crystal; space group; system; theory; remark; result; lab value
K4Au2PBi; Amm2, no. 38; uniaxial strain ∥ [100]: +1%; HSE; -; "calculated direct band gap 1.560 eV; E_strain 0.448 meV per atom; uniaxial stress (+ tensile, − compressive) 0.121 GPa"; -
SnCd5SeTe5; Cm, no. 8; -; r²SCAN; -; mean distance d_avg of the 6 nearest atoms from the Cd site 3.028 Å; -
Ca2Co2O5; P4/mmm, no. 123; -; MACE-MPA-0 (machine-learned potential); not the ground state; volume 12 Å3/atom; Ca2Co2O5 (Pbcm): volume 12.01 Å³/atom (300 K, diffraction)
WMoCo3Al3; Pmm2; -; r²SCAN; -; formation energy -0.1 eV/atom; -
Rh4Ir2In2BC; I4/mmm, no. 139; -; GGA-PBEsol; -; volume 14 Å3/atom; -
SiO2; Cc, no. 9; -; HSE; -; "lattice constant a 5.102 Å; cell parameter along the b axis 8.775 Å; lattice parameter c 8.393 Å; D_calc 2.125 g/cm3; average nearest-neighbor distance 1.605 Å; lattice parameter β (conventional cell) 91.21 degrees"; a = 18.49, b = 4.991 Å (single crystal, single-crystal X-ray diffraction, on the paper's own axes), density 2.27 g/cm³ (low tridymite (monoclinic), 293 K)
SbSe2; C2/m, no. 12; (001) in-plane biaxial strain of +1%; r2SCAN50; -; calculated energy band gap 3.3 eV; -
CsLiGeF6; P312, no. 149; -; PBEsol+D3; -; lowest Γ-point phonon frequency excluding acoustic modes (imaginary reported as negative) 48.57 cm⁻¹; -
Au9Zn2Cu; Cmmm; -; BLYP; -; DOS near EF (about ±0.4 eV) 0.280 states/eV per atom; -
NiAs-type MgTe; P63/mmc; -; HSE; -; calculated energy band gap 1.5 eV; MgTe (phase not stated): band gap 3.6 eV
Pt5NiGe3; Amm2, no. 38; external pressure of 9 GPa; GGA-PBEsol; -; DOS near EF (about ±0.2 eV) 0.253 states/eV per atom; -
InGaAl6Sb8; Cm, no. 8; -; r²SCAN; -; calculated direct band gap 0.903 eV; -
USb2; Pa-3, no. 205; -; GGA-PBEsol; -; "D_calc 8.239 g/cm3; average nearest-neighbor distance 2.930 Å; lattice constant a 7.295 Å; shortest U nearest-neighbor distance 3.053 Å"; USb2 (tetragonal, P4/nmm): density 10.04 g/cm³
W5Mn3; I4/mmm; -; r²SCAN; doubtful; formation energy 0.2 eV/atom; -
CaB2O3F2; P31m, no. 157; -; HSE; -; "calculated direct band gap 8.768 eV; elastic stiffness c11 233.5 GPa; elastic stiffness c12 72.29 GPa; elastic stiffness c13 2.75 GPa; elastic stiffness c33 125.7 GPa; elastic stiffness c44 2.17 GPa"; -
CdCu7S5Se3; P3m1, no. 156; -; SevenNet-0 (machine-learned potential); -; "Voigt–Reuss–Hill shear modulus 13.87 GPa; VRH Young's modulus 39.11 GPa; elastic stiffness c11 90.57 GPa; elastic stiffness c12 64.31 GPa; elastic stiffness c13 58.78 GPa; elastic stiffness c33 103.9 GPa"; -
Mg3Zn3S2Se4; P3m1, no. 156; external pressure of 2 GPa; GGA-PBEsol; -; hole eff. mass (directional harmonic avg.) 0.399 m0; -
Ba2Pb4TiO8; I4/mmm; -; r²SCAN; -; volume 18 Å3/atom; -
PbHgSeTe; P4mm, no. 99; -; TASK; doubtful; DOS near EF (about ±0.2 eV) 0.410 states/eV per atom; -
2H-MoTe2; -; (11-20) in-plane biaxial strain of +1.5%; HISS; doubtful; electron band mass 0.50 m0; -
LaB4C4; P-6m2, no. 187; (0001) in-plane biaxial strain of +1.2%; HSE; -; DOS near EF (about ±0.2 eV) 0.290 states/eV per atom; -
ZnWSe4; P2/c, no. 13; -; GGA-PBEsol; without LO-TO splitting; highest optical phonon frequency at Γ 267 cm⁻¹; -
Sr2Pb2Mg2P2BiSb; Cm, no. 8; fixed Sr2Ca2Mg2P2BiSb cell; r²SCAN; doubtful; electron band mass 0.14 m0; -
LaScO; P4/nmm, no. 129; -; r²SCAN; -; volume 25 Å3/atom; -
Sn2MnTe4; C2/m, no. 12; parallel (FM) spin order; N12-SX; -; calculated energy band gap 0.0 eV; -
Ti4InN2S; P-6m2, no. 187; -; PET-OMat-S (machine-learned potential); without LO-TO splitting; highest optical phonon frequency at Γ 566 cm⁻¹; -
LaMnPtGe2; I-4m2; -1% biaxial strain in the (001) plane; HSE; -; "DOS near EF (about ±0.4 eV) 0.251 states/eV per atom; maximum local spin moment 4.147 Bohr magnetons"; -
LiBi4Sb3O14; C2/c, no. 15; -; r2SCAN+D3(BJ); -; calculated direct band gap 3.032 eV; -
antiperovskite Sc3InN; Pm-3m; -; mBEEF; -; "optical reflectance for 589 nm light 45.35 %; n(589 nm) 3.673; extinction coefficient at 589 nm 2.247; n(193 nm) 1.138; extinction coefficient at 193 nm 2.036"; -
Ta2TiWCo8; P-4m2; at 2 GPa; GGA-PBEsol; -; "optical reflectance for 589 nm light 62.84 %; n(589 nm) 2.755; extinction coefficient at 589 nm 3.945; n(193 nm) 1.222; extinction coefficient at 193 nm 2.526"; -
Ti2InN; R3m; -3% biaxial strain in the (11-20) plane; LDA; -; calculated energy band gap 0.0 eV; unstrained Ti2InN (Cr2AlC type, P63/mmc): band gap 0 eV (a metal, no gap)
Mo5Pd; Cmmm, no. 65; -; WC; -; calculated energy band gap 0.0 eV; -